Calculated properties

[DFT (LDA)] LuNi2B2C (I4/mmm): formation energy = -0.56 eV/atom
[DFT-PBE] zinc blende tin carbide (F-43m, no. 216): formation energy = 0.74 eV/atom
[PET-OMAD-S (machine-learned potential)] PdTaNbSe6 (Cm, no. 8), nanosheet, 1-layer slab (remark: doubtful: it includes the strain energy of another functional's geometry): formation energy = -0.68 eV/atom
[DFT-r2SCAN] lanarkite-type dilead molybdate: formation energy = -1.87 eV/atom [measured: formation enthalpy -1274 kJ/mol (298.15 K, solution calorimetry)]
[DFT (LDA)] Ge3Si3N8 (Cc, no. 9) (remark: doubtful: it includes the strain energy of another functional's geometry): formation energy = -1.00 eV/atom
[optB88-vdW] Zr6C2PN (R3, no. 146): formation energy = -1.06 eV/atom
[PET-OMat-S (machine-learned potential)] rock-salt PbTe (Fm-3m): formation energy = -0.41 eV/atom [measured: formation enthalpy -70.6 kJ/mol (at 298 K)]
[MACE-MPA-0 (machine-learned potential)] AlCu2InO4 (P-3m1, no. 164): formation energy = -1.64 eV/atom
[vdW-DF] Mo3CP2 (R32, no. 155) (remark: doubtful: it includes the strain energy of another functional's geometry): formation energy = -0.21 eV/atom
[RPBE+D3] wurtzite CdTe (P63mc) (remark: doubtful: it includes the strain energy of another functional's geometry): formation energy = -0.37 eV/atom [measured: CdTe (F-43m): formation enthalpy -24.3 kcal/mol (298 K)]
[PBE+rVV10L] Fe2AsI (P4mm, no. 99), nanosheet, 1-layer slab (remark: doubtful: it includes the strain energy of another functional's geometry): formation energy = 0.13 eV/atom
[DFT (LDA)] ZnAl4HfN6 (Cm) (remark: doubtful: it includes the strain energy of another functional's geometry): formation energy = -1.57 eV/atom
[MACE-MPA-0 (machine-learned potential)] Si3Ge5 (P-43m): formation energy = 0.02 eV/atom
[DFT (LDA)] Ge2SSe (Pmc21, no. 26): formation energy = -0.30 eV/atom
[DFT (LDA)] SnPt3S2Se6 (P3m1) (remark: doubtful: it includes the strain energy of another functional's geometry): formation energy = -0.41 eV/atom
[MACE-MPA-0 (machine-learned potential)] LiAgReI6 (R3, no. 146), nanosheet, 1-layer slab (remark: doubtful: it includes the strain energy of another functional's geometry): formation energy = -0.45 eV/atom
[DFT (LDA)] Rb2Sb2Al2O7 (P-3m1, no. 164) (remark: doubtful: it includes the strain energy of another functional's geometry): formation energy = -2.33 eV/atom
[DFT-r2SCAN] Zn3CdO4 (P-43m, no. 215): formation energy = -1.49 eV/atom
[revPBE] Sc2In4AlGaN8 (Amm2, no. 38) (remark: doubtful: it includes the strain energy of another functional's geometry): formation energy = -0.20 eV/atom
[PET-MAD-S 1.6 (machine-learned potential)] SnSi2N4 (Pm, no. 6): formation energy = -0.62 eV/atom
[DFT-r2SCAN] InSbSeTe2 (Pm, no. 6) (remark: doubtful: it includes the strain energy of another functional's geometry): formation energy = -0.32 eV/atom
[PET-OMat-S+D3(BJ) (machine-learned potential)] AlGaCl6 (C2, no. 5): formation energy = -1.60 eV/atom
[AM05] Al3VO6 (R-3) (remark: doubtful: it includes the strain energy of another functional's geometry): formation energy = -2.78 eV/atom
[rSCAN] HfSnGe2O8 (P2/m, no. 10) (remark: doubtful: it includes the strain energy of another functional's geometry): formation energy = -2.34 eV/atom